First-principles data

tetragonal CoAl$_5$ [P4/mmm], fixed AgAl$_5$ cell by PBEsol → calculated E$_{gap}$ 0.0 eV
W4Ni3 [P6/mmm] by r²SCAN → calculated E$_{gap}$ 0.0 eV
triclinic PbSnS$_2$ [P$\bar{1}$] by HSE06 → calculated E$_{gap}$ 1.1 eV; vs experiment: PbSnS2 (Pnma): optical gap = 1.05 eV
Sr2TaO4 [I4/mmm], +3% uniaxial strain along [100], other dimensions held by r²SCAN → calculated E$_{gap}$ 0.0 eV
rhombohedral ZnIn$_2$GeO$_6$ [R3], uniaxial strain ε = -2.4% along [0001] by evGW0@r2SCAN → calculated E$_{gap}$ 3.6 eV
tetragonal Sc$_2$YAlN$_4$ [P4mm] by HSE06 → calculated E$_{gap}$ 1.0 eV
tungsten bronze K$_2$LaNb$_5$O$_{15}$ by GW (G₀W₀@r2SCAN) → calculated E$_{gap}$ 3.2 eV
SiSn [P3m1] by B3LYP → calculated E$_{gap}$ 1.4 eV
tetragonal Pt$_5$Cu [P4/mmm] by OFR2 → calculated E$_{gap}$ 0.0 eV
monoclinic BaSbAs [P2$_1$/m] by r²SCAN → calculated E$_{gap}$ 0.0 eV
cubic NCl [F$\bar{4}$3m] by rev-vdW-DF2 → calculated E$_{gap}$ 0.0 eV
monoclinic ScIn$_4$ [P2$_1$/m], fixed YIn$_4$ cell by TM → calculated E$_{gap}$ 0.0 eV
tetragonal ZrIr$_2$Au [P4/mmm] by WC → calculated E$_{gap}$ 0.0 eV
monoclinic Sr$_4$PBr$_5$ [C2/m] by HSE06 → calculated E$_{gap}$ 2.9 eV
cubic Hf$_2$Co$_6$B [Fm$\bar{3}$m], (001) in-plane biaxial strain of -1.5% by PBEsol+DMFT → calculated E$_{gap}$ 0.0 eV
monoclinic ZrSe$_3$ [P2$_1$/m], applied [010]–[100] shear of +1.5% by HSE06+D3 → calculated E$_{gap}$ 1.1 eV; vs experiment: ZrSe3 (P21/m): optical gap = 1.1 eV (for indirect transitions, at room temperature, from a Tauc plot of absorption, on a single crystal)
triclinic Sn$_2$HfGe$_3$Se$_{12}$ [P1] by TPSSh → calculated E$_{gap}$ 1.9 eV
rhombohedral ordered Zr$_{0.25}$Ti$_{0.75}$S$_2$ [R$\bar{3}$m] by HSE06+D3(BJ) → calculated E$_{gap}$ 0.8 eV
orthorhombic GeSc$_2$S$_2$Te$_2$ [Pmm2] by r²SCAN (remark: doubtful: the gap is so narrow that the bands may be crossed or inverted) → calculated E$_{gap}$ 0.0 eV
YGaGe [P63/mmc] by LDA → calculated E$_{gap}$ 0.0 eV
orthorhombic GeIn$_2$S$_2$Te$_2$ [Pmm2], under 0.5 GPa pressure by HSE06 → calculated E$_{gap}$ 0.0 eV
η-AuSn$_4$ [Ccce], (001) in-plane biaxial strain of -1% by PBEsol → calculated E$_{gap}$ 0.0 eV
hexagonal Cr$_3$GaC$_2$ [P6$_3$/mmc], uniaxial strain ε = +1% along [11$\bar{2}$0] by r²SCAN → calculated E$_{gap}$ 0.0 eV
tetragonal In$_2$GaAl$_2$P$_5$ [I$\bar{4}$m2] by evGW@r2SCAN → calculated E$_{gap}$ 2.4 eV
trigonal Cd$_5$BeS$_5$Te [P3m1] by M08-HX → calculated E$_{gap}$ 2.8 eV
monoclinic Ga$_3$PAs$_2$ [C2/c] by HSE06 → calculated E$_{gap}$ 0.0 eV
orthorhombic MoO$_3$ [Cmcm], uniaxial strain ε = -2% along [100] by HSE06 → calculated E$_{gap}$ 1.1 eV; vs experiment: unstrained MoO3 (orthorhombic alpha-MoO3, Pnma): band gap = 3.2 eV
orthorhombic PbHg$_4$SeTe$_4$ [Imm2] by HSE06 → calculated E$_{gap}$ 1.0 eV
hexagonal MnB$_2$ [P6/mmm], uniaxial strain ε = +2.4% along [0001] by LDA → calculated E$_{gap}$ 0.0 eV; vs experiment: unstrained MnB2 (P6/mmm): band gap = 0 eV (a metal, no gap)
Mg2Ni2Si3 [C2/m], +1% uniaxial strain along [100] by TM → calculated E$_{gap}$ 0.0 eV
tetragonal Sc$_2$Ag$_2$Cu$_2$InSn [P$\bar{4}$m2] by HSE06 → calculated E$_{gap}$ 0.0 eV
beta-CoGa, under 5 GPa pressure by HISS → calculated E$_{gap}$ 0.0 eV